{"formula": "Hf4Pt3Au", "sg": "#6", "xc": "DFT (PBEsol)", "volume [Å^3/atom]": 19}
{"formula": "Sr2CuO2Cl2", "sg": "I4/mmm", "measured": "volume 17.63 Å³/atom (diffraction)", "xc": "DFT-LDA", "volume [Å^3/atom]": 17}
{"formula": "SrAu3Ni2", "sg": "#191", "xc": "vdW-DF-cx", "volume [Å^3/atom]": 18}
{"formula": "SrRhIrGe2", "sg": "#119", "case": "+1% biaxial strain in the (110) plane", "xc": "PET-MAD-S 1.6 (machine-learned potential)", "volume [Å^3/atom]": 19}
{"formula": "In2Ga5PSb6", "sg": "#160", "case": "at 1 GPa", "xc": "r2SCAN meta-GGA", "volume [Å^3/atom]": 29}
{"formula": "Cs2HgSnS4", "sg": "#5", "xc": "DFT (PBEsol)", "volume [Å^3/atom]": 32}
{"formula": "GaAlPSb", "sg": "Pmc21", "xc": "PET-OMat-S (machine-learned potential)", "volume [Å^3/atom]": 25}
{"formula": "Mo2Co", "sg": "I4/mcm", "xc": "DFT (PBEsol)", "volume [Å^3/atom]": 14}